First-principles data

ZrSc$_6$Te$_9$ [P$\bar{3}$1m, no. 162] (wavelength: 633, thickness: 10) was studied in r2SCAN meta-GGA, where its lowest plasma energy ħω_p over all polarisations equals 2.81 eV, its second-highest principal plasma energy divided by the highest equals 0.85, its spectral reflectance at 633 nm equals 26 %, its −Re(ε)/Im(ε) at a wavelength of 633 nm equals 0.00, its L* equals 61 and its color coordinate a* equals -3. Within r²SCAN+rVV10, Ti$_3$SeS$_5$ [Pmn2$_1$, no. 31] is found to have a bulk modulus B of 51 GPa. K$_5$CuO$_4$ [Cccm, no. 66] was studied in r²SCAN+U, where its volumetric mass density equals 2.69 g/cm3 and its signed distance to the hull of all other phases (positive above) equals 93 meV atom⁻¹. Within r2SCAN meta-GGA, a (101) slab of NbBiNa$_2$O$_6$ [P2$_1$/c, no. 14] is found to have an IP of 4.7 eV. Al$_2$BeSiO$_6$ [Pnma, no. 62] (temperature: 600) was studied in Boltzmann equation in r²SCAN, where its r2SCAN direction-averaged lattice thermal conductivity κ$_L$ at 600 K equals 8.4 W/m-K, its 600 K lattice thermal conductivity (LTC) in the lowest-κ direction from r2SCAN Boltzmann transport calculations equals 7.50 W/m-K, its κ$_L$ anisotropy (max/min) at 600 K from the r²SCAN phonon BTE equals 1.30, its mean relative phonon linewidth at 600 K (BTE, r2SCAN) equals 1.80 % and its fraction of the phonon thermal conductivity carried by interband tunneling at 600 K (r2SCAN BTE) equals 19.00 %. Within r²SCAN+U, Al$_2$GaFeO$_6$ [R3, no. 146] is found to have a calculated VBM–CBM gap of 2.9 eV. AlBa$_3$Sb$_3$ [Cmce, no. 64] was studied in an optimally tuned hybrid (PBE-based, with a spin-orbit correction), where its calculated difference between the minimum direct gap and the fundamental gap with the optimally tuned hybrid functional equals 0.00 eV. Within r2SCAN meta-GGA, LaYTc2O10 [P-4m2] is found to have an E$_{form}$ of -2.3 eV per atom. Hf$_3$SiN [Cmcm, no. 63] was studied in r2SCAN meta-GGA, where its bulk modulus B equals 186 GPa. schafarzikite-type MgSb$_2$O$_4$ (temperature: 300, mass of: Mg, mass: 65.4) was studied in Boltzmann equation in r²SCAN, with Mg's mass set to 65.4, where its off-diagonal share of the phonon thermal conductivity at 300 K from r2SCAN Boltzmann transport with one atomic species assigned a different mass equals 8.16 %, its relative weight of four-phonon processes in the scattering of heat-conducting phonons at 300 K after changing the mass of one atomic species (r2SCAN Boltzmann transport) equals 18.6 %, its phonon MFP at 50% κ$_L$ accumulation at 300 K from the r2SCAN BTE with the atomic mass of one element modified equals 30.7 nm, its lattice thermal conductivity along the a axis at 300 K from the Boltzmann transport equation in r2SCAN with the atomic mass of one element changed equals 3.40 W/m-K, its κ$_l$,b (300 K, BTE, r2SCAN, mass substitution on one element) equals 3.40 W/m-K and its r²SCAN Boltzmann transport lattice thermal conductivity κ$_{lat}$ along c at 300 K with an artificial mass for one element equals 5.43 W/m-K. Within r2SCAN meta-GGA, LiCa3La3Mg6Au8Te6 [P4/nmm] is found to have a product of bulk resistivity and electron mean free path of 25.4 10⁻¹⁶ Ω m², a ρλ along the best axis of 16.9 10⁻¹⁶ Ω m² and a spin polarization of the current (negative for minority spin) of 0.00 %. Mg$_5$Ge$_2$N$_6$ [Pmma, no. 51] was studied in HSE06 hybrid DFT, where its mean atomic volume equals 12 A^3/atom. Within r2SCAN meta-GGA, Mn3Co2 [I4/mmm] is found to have a volumetric mass density of 7.75 g/cm3, a signed distance to the hull of all other phases (positive above) of 41 meV atom⁻¹, an atomization energy per atom of 3.99 eV per atom and a total density of states (TDOS) at E$_F$ of 0.80 per eV per atom. Pt$_2$PmB$_2$C [I4/mmm, no. 139] was studied in r2SCAN meta-GGA, where its mean atomic volume equals 13 A^3/atom. akimotoite (magnesium metasilicate) was studied in r2SCAN meta-GGA, where its high-frequency dielectric constant ε$_∞$ (r2SCAN) equals 3.00. Measurements on MgSiO3 (Pbca) find an electronic permittivity of 2.76 (along a, 60 K, polarised infrared reflectance). NbMg$_6$O$_8$ [Pmma, no. 51] (gap: G0W0, wavelength: 589, thickness: 500) was studied in r2SCAN meta-GGA, where its calculated Kane energy E$_P$ of the lowest direct interband transition equals 0.00 eV. Within r²SCAN+rVV10, a (101) slab of ordered In$_{0.25}$Ga$_{0.75}$Se [Pnma, no. 62] is found to have a surface energy of 0.4 J/m^2. A (111) slab of Nb$_2$H$_3$ [Fdd2, no. 43] was studied in r2SCAN meta-GGA, where its surface energy equals 1.2 J/m^2. Within HSE06 with spin-orbit coupling where it matters, averaged at 300 K, Tl$_5$KO$_3$ [P31m, no. 157] is found to have an avg. m$_h$* at the HSE06 level of 0.67 m_e. Bi$_2$Ga$_5$ [R$\bar{3}$m, no. 166] was studied in r²SCAN+D4, from the Fermi surface, where its average Drude plasma frequency equals 7.74 eV. Within r2SCAN meta-GGA, a (321) slab of In$_7$Cu$_3$ [Im$\bar{3}$m, no. 229] (remark: perhaps lowered by a distortion) is found to have a surface energy of 0.6 J/m^2. Within r2SCAN meta-GGA, TaHfLaCa$_3$O$_9$ [P2$_1$/c, no. 14] is found to have a G of 72 GPa and a modulus of elasticity in tension of 186 GPa. Al$_5$C$_3$N [P6$_3$/mmc, no. 194] was studied in HSE06 with spin-orbit coupling where it matters, over all directions, where its electron band mass equals 0.36 m_e. Mo$_4$TaTiSc$_4$C$_{10}$ [P2/m, no. 10] was studied in r2SCAN meta-GGA, where its calculated VBM–CBM gap equals 0.0 eV. Within r²SCAN+rVV10, K5La3As2S2 [P-3m1] is found to have an E$_{form}$ of -1.3 eV per atom. NbZnMgLaN$_4$ [P1, no. 1] was studied in HSE06 hybrid DFT, where its calculated VBM–CBM gap equals 3.0 eV. Ti3Bi [Pm-3n] was studied in r2SCAN meta-GGA, where its bulk modulus B equals 109 GPa. Within r2SCAN meta-GGA, Sn$_3$In$_3$Sb$_2$ [P$\bar{4}$m2, no. 115] is found to have a mean atomic volume of 35 A^3/atom. A (10$\bar{1}$2) slab of SnMg$_6$Ca$_3$GeSi$_3$ [P6$_3$, no. 173] was studied in r2SCAN meta-GGA, where its surface energy equals 0.9 J/m^2. The (111) surface of Cs4VSe4 [I41/acd] was studied in r2SCAN meta-GGA (remark: perhaps lowered by a distortion), where its surface energy equals 0.2 J/m^2. Within r²SCAN, at 300 K with vibrations, Ca$_3$(BO$_3$)$_2$ (calcium orthoborate) [Pnnm, no. 58] is found to have an equilibrium volume at 300 K (r2SCAN + phonons) of 12.52 A^3/atom. Experimentally, Ca3(BO3)2 (R-3c) has a volume of 11.59 Å³/atom (diffraction). AlCu$_2$Sc [Fm$\bar{3}$m, no. 225] was studied in r2SCAN meta-GGA, where its volumetric mass density equals 5.66 g/cm3, its signed distance to the hull of all other phases (positive above) equals -17 meV atom⁻¹, its atomization energy per atom equals 4.29 eV per atom and its total density of states (TDOS) at E$_F$ equals 0.37 per eV per atom.